DFT results

compound; symmetry; case; functional; remark; result; experiment
V3Pd2; I4/mmm; -; GGA-PBEsol; -; "average DOS within approximately ±0.2 eV of the Fermi level 0.903 states/eV per atom; VRH shear modulus G 62.09 GPa; VRH-averaged elastic modulus E 168.8 GPa; single-crystal elastic constant C11 265.6 GPa; single-crystal elastic constant C12 170.4 GPa; single-crystal elastic constant C13 171.3 GPa"; -
TaHfInC; P-3m1; -; GGA-PBEsol; -; electron-phonon resistivity at 300 K 35.4 μΩ-cm; -
Ca3AsBrCl2; P4/mmm; in the Ca3SbBrCl2 lattice; GGA-PBEsol; -; computed bandgap energy 1.74 eV; -
SiC3O8; C2; -; GGA-PBEsol; -; "ρ 3.067 g/cm³; mean NN distance 1.394 angstrom; cell parameter a 5.933 angstrom; b 5.908 angstrom; lattice parameter c 5.934 angstrom; angle between the a and c axes of the conventional cell 90.34 degrees"; -
InAl3As3Sb; P3m1; -; PET-OMat-S (machine-learned potential); -; bulk modulus B_0 55 GPa; -
beta-Nb2N; -; -; N12; -; E_f -0.95 eV per atom; formation enthalpy = -255.6 kJ/mol, or -0.8832 eV/atom (298.15 K, combustion bomb calorimetry)
CaMg2Ag2; I4/mmm; (100) plane strained biaxially by +2%; r²SCAN; -; volume per atom 23.5 Å³/atom; -
Sc3VO4Cl4; Fmm2; -; r²SCAN+D3(BJ); -; maximum spin magnetic moment on a single atom 1.633 Bohr magnetons; -
TiSi2S6; P-31m; -; LDA; -; average DOS within approximately ±0.2 eV of the Fermi level 0.144 states/eV per atom; -
delafossite CuGaO2; R-3m; -; HSE; -; computed min. direct gap 3.793 eV; CuGaO2 (Pna21): band gap = 1.47 eV (powder, diffuse reflectance absorption edge)
MgPt2Ni; Cmmm; -; GGA-PBEsol; -; "longitudinal sound velocity v_l (polycrystalline) 4.579 km/s; isotropic aggregate V_S 2.395 km/s; θ_D from the mean sound velocity 332.2 K; DOS spin polarization near E_F -10.62 %"; -
Fe6BGe2; P-62m; -; HISS; doubtful: the cell isn't fully relaxed; net magnetization 1.86 Bohr magnetons per atom; -
BaSr2O3; Immm; -; MACE-MPA-0 (machine-learned potential); -; volume per atom 20.2 Å³/atom; -
TiPdSn; F-43m; in the HfPdSn lattice; PBEsol+DMFT; -; "largest persistent d-electron local moment in the paramagnet 0.000 Bohr magnetons; max. instantaneous d moment 1.648 Bohr magnetons"; -
Ba4Cl3FAt4; I-42m; -; rev-vdW-DF2; -; volume per atom 35.6 Å³/atom; -
Ba2LaRuO6; P-1; +1% biaxial strain in the (100) plane; GGA-PBEsol; "not the ground state; doubtful: the gap is so narrow that the bands may be crossed or inverted"; computed bandgap energy 0.13 eV; -
Y3AuZn2; P-3m1; -; GGA-PBEsol; -; bulk modulus B_0 76 GPa; -
Ir4Bi4SeS3; R3; -; GGA-PBEsol; doubtful; static relative permittivity 32.0; -
LuRhPtAu; Pmmm; in the ScRhPtAu lattice; SCAN; -; computed bandgap energy 0.00 eV; -
Ag2CdSiSe3Te; Cm; -; MS2; doubtful: it includes the strain energy of another functional's geometry; E_f -0.24 eV per atom; -
CuPtO3; R-3; -; HSE; -; computed bandgap energy 0.00 eV; -
Ba4O3F; Pm-3m; -; GGA-PBEsol; -; bulk modulus B_0 74 GPa; -
Y3Fe2Hg; P4/mmm; -; PET-OMat-S (machine-learned potential); not the ground state; E_f -0.06 eV per atom; -
LiRh2NiC; P4/mmm; -; LDA; -; lowest q = 0 optical phonon frequency ν_opt (minus sign if imaginary) -46.50 1/cm; -
Ag3Al2GaSe6; C2; -; LDA; doubtful: the gap is so narrow that the bands may be inverted; hole conductivity effective mass (directional harmonic mean) 0.128 m₀; -
Ti7InN2; Fm-3m; -; r²SCAN; -; E_f -0.92 eV per atom; -
Mg2Sc2MoWO8; C2/m; pressure: 10 GPa; r²SCAN+D3(BJ)-ATM; not the ground state; computed bandgap energy 0.52 eV; -
PtIn2; Fm-3m; +0.75% uniaxial strain along [110]; SCAN+rVV10; -; "average DOS within approximately ±0.2 eV of the Fermi level 0.357 states/eV per atom; Fermi-surface average of v_F 11.83 10⁵ m/s; E_strain 0.272 meV/atom; σ (uniaxial, tension positive) 0.965 GPa"; -
LaPdPb2Si; I4mm; in the LaPdGe2Si lattice; HSE; -; computed bandgap energy 0.00 eV; -
CsCl-type PdLi; Pm-3m; -; r²SCAN; without LO-TO splitting; top zone-centre optical mode 377 1/cm; -
AlGa3TiO8; Cm; -; HSE; -; volume per atom 10.8 Å³/atom; -
Y2Mn2CoCuGe4; C222; -; MVS; -; net magnetization 0.87 Bohr magnetons per atom; -